PBEsol predicts that CdBiO2Cl (space group P2_1/m, no. 11) (remark: without LO-TO splitting) has a maximum zone-center phonon frequency (no LO-TO splitting) of 549 cm⁻¹.
BLYP gives Li2AgSO4F (space group P-42m) a directional harmonic mean hole mass ⟨1/m_h*⟩⁻¹ of 1.450 mₑ and a frequency of the highest optical mode at Γ in the computed cell of 965.1 cm⁻¹.
PET-OMat-S (machine-learned potential) gives MoPt3 (space group Pmmn) (-0.8% biaxial strain in the (100) plane) a lowest optical phonon frequency at Γ (imaginary shown as negative) of 77.16 cm⁻¹.
MACE-MPA-0 (machine-learned potential) gives Zn2OS (space group I-42d, no. 122) a formation energy of -1.13 eV atom⁻¹.
PBEsol gives B6Sb5P (space group P31m, no. 157) (+3% shear strain between [11-20] and [0001]) a lowest optical phonon frequency at Γ (imaginary shown as negative) of 97.53 cm⁻¹.
PBEsol predicts that Hg2Cd2S3Te (space group R3m) has a K_0 of 54 GPa.
PBEsol gives Al5P3O3 (space group Pmm2, no. 25) a formation energy of -1.46 eV atom⁻¹.
PBEsol gives Ba2N2Cl (space group C2/c, no. 15) (remark: without LO-TO splitting) a maximum zone-center phonon frequency (no LO-TO splitting) of 1317 cm⁻¹.
r2SCAN predicts that the sodium gold hydride Na2AuH5 (space group I4mm, no. 107) has a ρ of 4.147 g/cm³, an avg. NN distance r_NN of 1.885 Å, a lattice parameter a of 5.056 Å, a c-axis lattice parameter of 7.770 Å and an average nearest-neighbor distance at the 10-coordinate Na site of 2.623 Å.
PBEsol predicts that Cu2CdSiSTe2Se (space group Cm, no. 8) (+2.4% shear strain between [100] and [010]) has a strain energy of 0.637 meV atom⁻¹ and a stress in shear of 0.360 GPa.
r2SCAN+D3(BJ) gives V3S4Se2 (space group P3m1) a formation energy of -1.01 eV atom⁻¹.
vdW-DF3-opt2 predicts that InGa2P2As (space group I-4m2) has a conduction-band effective mass of 0.04 mₑ.
DD-RSH-CAM predicts that RbIO3 (space group R3m) has a calculated minimum direct band gap of 5.709 eV. In experiments on it, the optical gap is 4.0 eV (at an unstated temperature).
HSE06 predicts that MgYPd2 intermetallic (space group P4/mmm, no. 123) has a lowest optical phonon frequency at Γ (imaginary shown as negative) of 95.07 cm⁻¹.
PBEsol gives NbSiAs (space group P4/nmm, no. 129) (-3% biaxial strain in the (110) plane) a ρ(300 K) of 29.6 μΩ·cm. In the lab, unstrained NbSiAs (P4/nmm) shows a resistivity of 410 μΩ cm (300 K).
r2SCAN gives LaCo3Pd2 (space group Cmmm) a DOS within ~0.2 eV of E_F of 0.856 states/eV per atom, an electron spin polarization in an energy window around E_F of -67.74 % and a highest spin magnetic moment among all atomic sites of 1.889 μB.
HSE06 predicts that the scandium zinc germanide ScZn2Ge (space group P4/mmm, no. 123) has a K_0 of 84 GPa.
vdW-DF3-opt2 gives the indium zirconium fluoride In2ZrF6 (space group P-3m1, no. 164) a lowest optical phonon frequency at Γ (imaginary shown as negative) of 34.44 cm⁻¹.
PBEsol+U predicts that 2H-YCuO2 has a calculated minimum direct band gap of 3.397 eV.
PET-OMAD-S (machine-learned potential) gives ordered Sc0.5In0.5N (space group P-3m1, no. 164) a polycrystalline shear modulus in the Voigt-Reuss-Hill approximation of 117.7 GPa, an isotropic Young's modulus in the Voigt–Reuss–Hill (VRH) scheme of 291.8 GPa, a C11 of 364.0 GPa, a C12 of 105.8 GPa, a C13 of 96.51 GPa and a C33 of 356.7 GPa.
optPBE-vdW gives HfMo2CN2 (space group I4mm) a formation energy of -0.70 eV atom⁻¹.
rVV10 predicts that YLu2F3Br6 (space group C2/m, no. 12) has a mean atomic volume of 27.7 A^3/atom.
PET-OMAD-S (machine-learned potential) predicts that BiSbSe3 (space group P2_1/m, no. 11) (remark: without LO-TO splitting) has a maximum zone-center phonon frequency (no LO-TO splitting) of 194 cm⁻¹.
PBEsol gives the zinc tin oxide ZnSnO3 (space group Amm2, no. 38) a formation energy of -1.34 eV atom⁻¹.